FeI<sub>3</sub> (No. 162) by BEEF-vdW => largest spin moment on one atom 3.613 μB
RuAuF6 (R-3) by TM => largest spin moment on one atom 1.841 μB
NpNi<sub>2</sub>Ge<sub>2</sub> (No. 123) by HSE12 => largest spin moment on one atom 3.166 μB
Rh<sub>5</sub>Co (No. 10), spins parallel by LDA => largest spin moment on one atom 1.609 μB
AgTlMnTe<sub>2</sub> (No. 22), at 2 GPa by TASK => largest spin moment on one atom 4.437 μB
La<sub>2</sub>FeCoO<sub>6</sub> (No. 148) by SCAN => largest spin moment on one atom 3.971 μB
GdNbS<sub>4</sub> (No. 15) by HSE06 => largest spin moment on one atom 6.869 μB
monoclinic Ag3F7Ru (No. 8) by revPBE0 => largest spin moment on one atom 1.377 μB
Cs2KMoBrCl5 (I4mm) by LAK => largest spin moment on one atom 2.562 μB
CrAsSe (No. 29), spins up-down-up-down by HSE06 => largest spin moment on one atom 3.121 μB, energy relative to the parallel start 95.23 meV per Cr atom
Cs2CaMn2Te4 (C2/m), +2.4% biaxial strain in the (010) plane by r²SCAN => largest spin moment on one atom 4.322 μB, energy relative to the unstrained cell 4.993 meV/atom, mean in-plane stress, positive in tension 0.903 GPa
La<sub>2</sub>Mn<sub>2</sub>O<sub>5</sub> (No. 55), +3% shear strain between [001] and [010] by vdW-DF2 => largest spin moment on one atom 3.363 μB
trigonal Cs2I6U (No. 164) by r2SCAN+SOC => largest spin moment on one atom 2.087 μB, largest orbital moment on one atom, in size 1.109 μB
FeGeO<sub>2</sub> (No. 129) by HSE06 (remark: not the ground state) => largest spin moment on one atom 3.672 μB
BaSmFe2O5 (P4/mmm) by PBEsol => largest spin moment on one atom 5.107 μB
Rb<sub>4</sub>IrO<sub>4</sub> (No. 12) by LDA => largest spin moment on one atom 1.545 μB
H<sub>4</sub>CoO<sub>2</sub>Br<sub>2</sub> (No. 12) by PBEsol => largest spin moment on one atom 2.365 μB
NdAuAl (No. 189), on the lattice of NdCuAl by LDA+U+SOC => largest spin moment on one atom 3.307 μB, largest orbital moment on one atom, in size 3.165 μB
LaVO<sub>3</sub> (No. 74) by HSE12 => largest spin moment on one atom 1.608 μB [observed: LaVO3 (phase not stated): ordered moment = 1.31 μB (for V, 4.2 K)]
MoBr4 (C2/m) by optPBE-vdW => largest spin moment on one atom 0.754 μB
RbSmO2 (R-3m), -1.5% uniaxial strain along [0001] by HSE06 => largest spin moment on one atom 5.003 μB
spinel MgNi<sub>2</sub>O<sub>4</sub> by HSEsol => largest spin moment on one atom 1.143 μB
perovskite KNiF<sub>3</sub> by PBEsol+U => largest spin moment on one atom 1.745 μB [observed: ordered moment = 1.9 μB (perovskite, for Ni, neutron diffraction)]
NbVS4 (C2/m) by HSEsol => largest spin moment on one atom 1.457 μB
Nb<sub>8</sub>Co<sub>2</sub>PdSb<sub>4</sub> (No. 121) by PBE => largest spin moment on one atom 0.000 μB
Sr<sub>3</sub>LaRuZnO<sub>8</sub> (No. 38), +1.6% biaxial strain in the (100) plane by r²SCAN => largest spin moment on one atom 2.014 μB, energy relative to the unstrained cell 4.265 meV/atom, mean in-plane stress, positive in tension 3.203 GPa
C<sub>20</sub>H<sub>14</sub>MnO<sub>10</sub> (No. 2) by LDA+U => largest spin moment on one atom 4.583 μB
Cu<sub>3</sub>As<sub>2</sub>O<sub>8</sub> (No. 2) by r²SCAN (remark: not the ground state) => largest spin moment on one atom 0.723 μB
Y<sub>3</sub>MoSe<sub>6</sub> (No. 148) by HSE06 (remark: doubtful) => largest spin moment on one atom 2.450 μB
LaFeO3 (Imma) by PBEsol+SOC => largest spin moment on one atom 3.651 μB, largest orbital moment on one atom, in size 0.027 μB [observed: LaFeO3 (orthorhombic perovskite, Pnma): ordered moment = 4.6 μB (for Fe)]
Cr<sub>2</sub>O<sub>3</sub> (No. 71), spins parallel by WC => largest spin moment on one atom 2.802 μB [observed: Cr2O3 (corundum, R-3c): ordered moment = 2.8 μB (for Cr, neutron diffraction)]
K<sub>2</sub>V<sub>2</sub>Al<sub>2</sub>O<sub>7</sub> (No. 8) by r²SCAN => largest spin moment on one atom 1.760 μB